rSCAN gives RhNiCu (I4mm) (+2% biaxial strain in the (001) plane, other dimensions held) a mean density of states in a window of roughly ±0.2 eV centred on E$_{F}$ of 0.950 states/eV per atom, an average Fermi velocity of 3.521 10⁵ m/s, a spin polarization near E$_{F}$ of -58.33 % and a largest local spin magnetic moment μ$_{spin}$ of 0.857 μB.
RPBE gives a sheet of In2Ga2SSe3 (+1.5% biaxial strain in its plane) a CBM effective mass of 0.21 m_e.
r²SCAN predicts that ordered CdS$_{0.8}$Se$_{0.2}$ (Cm) (+1% biaxial strain in the (010) plane) has a largest Se–ligand distance in the first coordination shell of 2.661 Å and a perpendicular strain ε$_{⊥}$ along the (010) normal of -1.009 %.
r²SCAN predicts that HgAl$_{2}$Te$_{4}$ (I$\bar{4}$) has a volume of 33.0 Å3/atom.
PBEsol gives TaRuO$_{4}$ (P2$_{1}$/c) (+3.6% uniaxial strain along [001], other dimensions held) a ⟨d$_{NN}$⟩ of 2.028 Å, a shortest center-to-vertex distance in the Ta coordination polyhedron of 2.024 Å and a largest Ta–ligand distance in the first coordination shell of 2.047 Å.
HSE06 predicts that barium manganese trioxide (BaMnO$_{3}$) (R3m) (+3% biaxial strain in the (0001) plane) has a net magnetic moment μ of 0.20 μB per atom.
PBE predicts that aluminum(III) oxide (Al$_{2}$O$_{3}$) (Pna2$_{1}$) has a computed energy band gap of 5.17 eV. Experimentally, Al2O3 (sapphire, R-3c) has a band gap of 9.25 eV.
r²SCAN predicts that ordered InP$_{0.25}$As$_{0.75}$ (P$\bar{4}$3m) (-0.8% uniaxial strain along [111]) (remark: without LO-TO splitting) has a highest optical phonon frequency at Γ of 301 cm-1.
LDA predicts that CoNi4Si10 (I4/m) (at 10 GPa) has a mean density of states in a window of roughly ±0.4 eV centred on E$_{F}$ of 0.200 states/eV per atom.
PBEsol gives La$_{3}$RuAl$_{2}$O$_{9}$ (P4/mmm) a formation energy from the elements of -2.99 eV per atom.
GW (G0W0@PBE) gives cubic aluminum monophosphide a computed energy band gap of 2.40 eV. In experiments on it, the band gap is 2.43 eV (zincblende, 300 K, indirect).
MACE-MPA-0 (machine-learned potential) gives MgSnSe$_{2}$ (P4/mmm) a volume of 24.7 Å3/atom.
r²SCAN predicts that rutile germanium(IV) oxide (remark: without LO-TO splitting) has a highest optical phonon frequency at Γ of 855 cm-1. In the lab, it shows a highest zone-centre phonon of 870 cm⁻¹ (rutile, single crystal, B2g, Raman).
PBE predicts that NaAlSi$_{2}$O$_{6}$ jadeite (+1.5% biaxial strain in the (001) plane) has a direction-averaged hole mass m$_{h}$ (harmonic mean) of 2.593 m_e, a strain energy of 3.082 meV per atom and an avg. in-plane stress (+ = tension) of 3.313 GPa.
PBEsol predicts that lutetium nickel borocarbide (LuNi$_{2}$B$_{2}$C) (I4/mmm) (remark: doubtful: the average over energy may be far from the value at the Fermi level itself, and can even change the other way) has a mean density of states in a window of roughly ±0.2 eV centred on E$_{F}$ of 0.488 states/eV per atom.
PBE predicts that NaCl-type gadolinium(III) nitride (-4.5% biaxial strain in the (001) plane) has a mean density of states in a window of roughly ±0.2 eV centred on E$_{F}$ of 0.089 states/eV per atom, a spin polarization near E$_{F}$ of 50.97 % and a largest local spin magnetic moment μ$_{spin}$ of 6.933 μB. Experimentally, GdN (Fm-3m) has an ordered moment of 7 μB (film, 79.4 nm, for Gd, SQUID saturation magnetisation).